First-principles data

GFN1-xTB (tight binding) gives 3C-silicon carbide (F-43m) (biaxial ε_∥ = -1%, (111) plane) a strain energy of 3.520 meV per atom and a half-trace of the in-plane stress tensor (compression negative) of -5.091 GPa.

GGA-PBE gives gamma-iron (remark: doubtful: the cell is unstable against strain in DFT) an elastic tensor component C11 of 51.80 GPa, an elastic tensor component C12 of 234.4 GPa and an elastic tensor component C44 of 2.68 GPa. When it is measured, the C11 is 154 GPa (fcc, 1428 K), the C12 is 122 GPa (γ (fcc), single crystal, 1428 K, adiabatic, approximate) and the C44 is 77 GPa (γ (fcc), single crystal, 1428 K, adiabatic, approximate).

PBE+D3(BJ) predicts that Ga3InTe4 (P3m1) has an enthalpy of formation of -0.29 eV atom⁻¹.

PET-OMat-S+D3(BJ) (machine-learned potential) gives Ga3InTe2Se2 (P3m1) (biaxial ε_∥ = +1%, (0001) plane) a V/N of 28.7 Å^3/atom.

GGA-PBEsol gives cupric oxide (P42/mmc) a density of electronic states g(E) within roughly 0.2 eV on either side of the Fermi level of 0.557 states/eV per atom and an avg. Fermi velocity v_F of 2.983 10⁵ m/s.

GW (G₀W₀@LDA) gives LiKH2S2 (P-4m2) (under 12 GPa pressure) a calculated E_g of 3.49 eV.

r²SCAN predicts that SnBiSbSe4 (R3m) (+1% uniaxial strain along [0001]) has a mean transverse strain ε_trans of -0.306 %.

GGA-PBE gives MnCoGa2 (I4/mmm) (-2.25% uniaxial strain along [001]) a net magnetization of 0.00 μB per atom. Experimentally, unstrained MnCoGa2 (Fm-3m) has a saturation moment per atom of 0.335 μB (5 K, magnetometry).

PET-OMAD-S (machine-learned potential) predicts that Au2MgSnTe4 (I-42m) (at 1 GPa) has a V/N of 31.8 Å^3/atom.

SCAN gives Sc2YN3 (P-3m1) a calculated lowest direct band-gap energy E_dir of 1.142 eV.

GGA-PBE gives dimanganese arsenide (P-62m) (using the Mn2P cell parameters) a mean nearest-neighbor separation of 2.325 Å and a mean As-site bond distance (CN = 9) of 2.378 Å.

r²SCAN gives Ga4PAs3 (Pc) an electron effective mass m* of 0.08 m_e. Experiment gives GaP0.25As0.75 (alloy, F-43m) an electron mass of 0.15 m_e (5.7e+18 carriers per cm³, 300 K, n-type, reflectivity and Faraday rotation).

GGA-PBEsol gives ZrHfCN (P21/m) a density of 10.19 g/cm3 and a mean nearest-neighbor separation of 2.278 Å.

GGA-PBE predicts that L12 In3Sc has a density of electronic states g(E) within roughly 0.2 eV on either side of the Fermi level of 0.492 states/eV per atom, an avg. Fermi velocity v_F of 6.468 10⁵ m/s, a polycrystalline shear modulus in the Voigt-Reuss-Hill approximation of 21.48 GPa, a polycrystalline Young's modulus (Hill) of 57.18 GPa, an elastic tensor component C11 of 86.70 GPa and an elastic tensor component C12 of 41.38 GPa.

GGA-PBE predicts that AuCu3-type Pd3La (biaxial ε_∥ = -3%, (001) plane) (remark: doubtful) has a density of electronic states g(E) within roughly 0.2 eV on either side of the Fermi level of 0.259 states/eV per atom.

SevenNet-0+D3(BJ) (machine-learned potential) gives MoSSe (P-6m2) a V/N of 18.6 Å^3/atom.